cristobalite-type boron phosphate (#82) | B3LYP (remark: of the electrons alone, at long wavelengths) | refractive index: 1.56 | birefringence: 0.00334; vs observed: refractive index = 1.597 (high-cristobalite type, at 589 nm, mean index), size of the birefringence = 0.0052 (at 1014 nm)
B2 cesium iodide, lattice parameters and atomic positions from r2SCAN+rVV10 | G0W0@HSE06 | computed least direct gap: 6.49 eV; vs observed: band gap = 6.3 eV (B2 (CsCl-type))
perovskite RbMnF3 (Pm-3m) | HSE06 | formation energy: -2.9 eV per atom
A15 niobium-tin (#223) | PBE+D3 | lattice constant a: 5.255 Å; vs observed: a = 5.293 Å (cubic A15, 300 K, X-ray powder diffraction)
matlockite-type BaClF (P4/nmm) | r²SCANh | Debye temperature: 250 K
copper iron sulfide (#122) | r²SCAN+D3 (remark: D3 may have made this false) | volume: 18 Å³ per atom; vs observed: volume = 18.22 Å³/atom (diffraction)
MgB4 (Pnma) | LAK | volume: 9 Å³ per atom; vs observed: volume = 9.04 Å³/atom (diffraction)
triiron silicide (#225) | optB86b-vdW | volume: 11 Å³ per atom; vs observed: volume = 11.24 Å³/atom (diffraction)
beryl (Be3Al2Si6O18) | revPBE+D3 (remark: of the electrons alone, at long wavelengths) | refractive index: 1.59 | birefringence: 0.00431; vs observed: refractive index = 1.59 (beryl, single crystal, at 589 nm, red gem), size of the birefringence = 0.003 (at 589 nm, optically negative, refractometer)
full-Heusler VRu2Ge | B3LYP | computed least direct gap: 1.10 eV
C11b molybdenum disilicide | vdW-DF-cx | bulk modulus: 214 GPa; vs observed: bulk modulus = 210 GPa
Eu3Fe5O12 (Ia-3d) | HSE06 | computed least direct gap: 2.95 eV